DFT results

[DFT-r2SCAN] bcc La: density = 6.030 g/cm³, mean nearest-neighbour (NN) spacing = 3.676 angstrom, unit-cell parameter a = 4.245 angstrom, average distance from the La site to its 8 nearest neighbors = 3.676 angstrom; vs expt.: density = 5.97 g/cm³ (bcc), a = 4.265 Å (γ, cI2, phase stable above 868 C)
[DFT-r2SCAN] O₈Ta₃W in Immm, at 20 GPa: N(E) within ~0.4 eV of EF = 0.374 states/eV per atom
[SCAN] MoSi₂Zr in R3̄m: atomic volume = 17.2 Å³/atom
[GLLB-SC] K2AuAs in Cmcm, +2% biaxial strain in the (001) plane: average electron effective mass = 0.36 m_0
[optB86b-vdW] α-cristobalite-like CO₂, at 4 GPa: atomic volume = 7.4 Å³/atom; vs expt.: CO2 (Pa-3) at ambient pressure: volume = 14.82 Å³/atom (150 K, diffraction)
[r2SCAN+rVV10] BaO₂Sn in P4mm, on the lattice of PbSnO2: calculated band gap = 1.35 eV
[DFT-PBE] MoNbS₈W₂ in Pmm2: N(E) within ~0.4 eV of EF = 0.236 states/eV per atom
[MACE-MPA-0 (machine-learned potential)] NbO₈SiZr₂ in Cmmm: lowest ω_opt(Γ) (< 0 if imaginary) = -82.61 cm-1
[B3PW91] 3C-SiC in F-43m, at 6 GPa: calculated band gap = 2.79 eV; vs expt.: SiC (3C, F-43m) at ambient pressure: band gap = 2.3 eV (indirect)
[PET-MAD-S 1.6 (machine-learned potential)] Li2SnPbI6 in P4/mmm (remark: without LO-TO splitting): ω_max(Γ) = 128 cm-1
[DFT-r2SCAN] Ge₃Si₂Sn in Cm, Cm order with 44% unlike pairs (remark: doubtful: the gap is so narrow that the bands may be inverted): hole eff. mass (directional harmonic avg.) = 0.098 m_0
[DFT-PBE] Cl₂MgNa₄Te₂ in I4/mmm, -1.5% uniaxial strain along [110]: unit-cell parameter a = 5.854 angstrom, c-axis length = 13.80 angstrom, density = 3.108 g/cm³, mean nearest-neighbour (NN) spacing = 2.791 angstrom, minimum first-shell coordination distance d_min of Cl = 2.600 angstrom, largest Cl–ligand distance in the first coordination shell = 2.968 angstrom